Simulation summary

Compound & Symmetry & System & experiment & Functional & Remark & Result \\
\hline
ScAlCTe & R3m, rhombohedral & neutral hydrogen interstitial (H$_\text{i}$), 28-atom cell, chemical potentials of the pure elements & - & TPSS & doubtful: it includes the strain energy of another functional's geometry & energy of formation -0.12 eV \\
ordered W$_{0.5}$Mo$_{0.5}$Se$_{2}$ & Pmma, orthorhombic & neutral molybdenum-on-tungsten antisite (Mo$_\text{W}$), cell size N$_{atoms}$ = 24 & W0.5Mo0.5Se2 (monolayer, P63/mmc): optical gap = 1.57 eV (monolayer, 300 K, photoluminescence) & r2SCAN0 & - & calculated maximum bandgap in the neighbourhood of the Fermi energy 2.082 eV; calculated occupied-unoccupied gap 2.082 eV \\
ordered Al$_{0.5}$Ga$_{0.5}$N & P$\bar{4}$m2, tetragonal & neutral missing aluminum atom (v$_\text{Al}$), 32-atom cell, chemical potentials of the pure elements & - & GGA-PBEsol & doubtful: the cell, or its vacuum, may be too small for this result & energy of formation 8.46 eV \\
SnS$_{2}$ (tin(IV) sulfide) & I$\bar{4}$2d, tetragonal & (110) facet, film thickness 10.8 Å & bulk SnS2 (P-3m1): optical gap = 2.29 eV (300 K, piezoreflectance) & GGA-PBE & - & calculated bandgap energy 1.48 eV \\
In$_{2}$GaAlO$_{6}$ & Cm, monoclinic & - & - & LAK & - & calculated bandgap energy 2.44 eV \\
CSi$_{2}$ & P$\bar{3}$m1, trigonal & - & - & GGA-PBE & - & mean density of states in a window of roughly ±0.4 eV centred on E$_{F}$ 0.224 states/eV per atom \\
Mo$_{3}$Ni & Pm$\bar{3}$m, cubic & - & - & GGA-PBEsol & - & mean density of states in a window of roughly ±0.2 eV centred on E$_{F}$ 0.812 states/eV per atom \\
H$_{2}$FeO$_{2}$ & P$\bar{3}$m1, trigonal & two-dimensional (2D) nanosheet, 5 monolayers & - & rev-vdW-DF2 & - & vertical height h between the lowest and highest atoms 22.88 Å; average spacing between adjacent layers 4.685 Å \\
Zr2N & P42/mnm & (001) surface, 8.2 Å film & - & GGA-PBEsol & - & work function φ 3.12 eV \\
B20 ruthenium monosilicide(001) slab & - & film thickness 4.7 Å & - & GGA-PBE & doubtful: it includes the strain energy of another functional's geometry & E$_{surf}$ 1.94 J/m^2 \\
Zr$_{3}$C$_{2}$N & P$\bar{3}$1m, trigonal & - & - & GGA-PBEsol & - & a-axis length 5.619 Å; unit-cell parameter c 5.449 Å; volumetric mass density 6.947 g cm⁻³; mean nearest-neighbor separation 2.309 Å; shortest interatomic distance 2.301 Å \\
Ti$_{3}$Co$_{2}$PtGeSi$_{2}$ & Amm2, orthorhombic & - & - & GGA-PBE & - & average volume per atom 14.0 Å^3/atom \\